Computed values

## SrIr [Cmcm]
r2SCAN+rVV10 results
theoretical E_gap: 0.00 eV

## Li2CdSiO4 [Pnma]
HSE06 results
theoretical E_gap: 4.61 eV

## titanium vanadium sulfide Ti7VS24 [No. 8]
HSE06 results
theoretical E_gap: 1.13 eV

## hafnium molybdenum carbide Hf2Mo2C3 [No. 12]
r²SCAN results
theoretical E_gap: 0.00 eV

## Tl3AsO4 [No. 173]
HSE06 results
theoretical E_gap: 3.55 eV

## calcium bismuth selenide CaBi2Se4 [No. 166]
G0W0 with spin-orbit coupling results
theoretical E_gap: 0.77 eV

## CdAlSbTe [No. 160]
HSE06 results
theoretical E_gap: 1.68 eV

## cesium neodymium copper selenide CsNd2CuSe4 [No. 63]
HSE06 results
remark: 4f levels left out
theoretical E_gap: 1.65 eV

## tetragonal BaMoO4
TASK results
theoretical E_gap: 4.98 eV
measured: optical gap = 4.43 eV (at an unstated temperature, by optical absorption, on a single crystal)

## copper titanium nitride CuTi6N4 [No. 63]
r²SCAN results
theoretical E_gap: 0.00 eV

## gold iodide AuI [No. 138]
r2SCAN+D4 results
theoretical E_gap: 1.76 eV

## CaGe2B2O8 [No. 2]
HSE06 results
theoretical E_gap: 5.72 eV

## La15Ni20BeP20O10 [No. 87], spin polarisation off
r²SCAN results
theoretical E_gap: 0.00 eV

## bismuth copper gallium oxide BiCu8Ga7O16 [No. 1]
r²SCAN results
theoretical E_gap: 0.75 eV

## stannite Cu2ZnGeS4 [No. 121]
an optimally tuned hybrid with spin-orbit coupling results
theoretical E_gap: 1.77 eV
measured: band gap = 2.25 eV (stannite, 300 K, direct)

## orthorhombic SrSnO3 [Pnma]
HSE06 results
theoretical E_gap: 3.62 eV
measured: optical gap = 3.88 eV (orthorhombic, powder, UV-Vis reflectance)

## Mg7TcBe8Si16P32 [P1]
HSE06 results
theoretical E_gap: 0.70 eV

## tungsten technetium nitride W23TcN48 [No. 21]
r2SCANh results
theoretical E_gap: 0.00 eV

## wolframite-type ScNbO4
an optimally tuned hybrid with spin-orbit coupling results
theoretical E_gap: 5.65 eV
measured: band gap = 4.8 eV (monoclinic wolframite-type, powder, UV-vis diffuse reflectance)

## copper gold gallium oxide Cu8AuGa7O16 [No. 1]
HSE06 results
theoretical E_gap: 0.66 eV

## Sr2CuCrO3S [No. 129]
HSE06 results
theoretical E_gap: 3.00 eV

## Sr2Sc2Ge2O [No. 139]
TASK results
theoretical E_gap: 0.00 eV

## Tb2FeCo3 intermetallic [No. 166]
r²SCAN results
remark: 4f levels left out
theoretical E_gap: 0.00 eV

## holmium platinum telluride Ho5Pt2Te2 [No. 63]
r²SCAN results
remark: 4f levels left out
theoretical E_gap: 0.00 eV

## Ag2Hg2Te3O12 [No. 14]
HSE06 results
theoretical E_gap: 1.85 eV

## potassium uranium bromide KUBr6 [No. 148]
HSE06 results
theoretical E_gap: 2.85 eV

## SrMg28CdZn2O32 [No. 139]
r2SCANh results
theoretical E_gap: 4.72 eV

## 2H-AgInO2
HSE06 results
theoretical E_gap: 1.65 eV
measured: AgInO2 (3-layer polytype, R-3m): band gap = 2.05 eV (powder, diffuse reflectance)

## Be15Ge16SbP32 [No. 81]
HSE06 results
theoretical E_gap: 0.00 eV

## Al4Ge2O8(OH)F3 [No. 7]
an optimally tuned hybrid with spin-orbit coupling results
theoretical E_gap: 8.07 eV

## cesium cadmium chloride CsCd2Cl5 [No. 63]
HSE06 results
theoretical E_gap: 4.25 eV

## Ag8Mg3Ga4RhF28 [P1]
HSE06 results
theoretical E_gap: 2.37 eV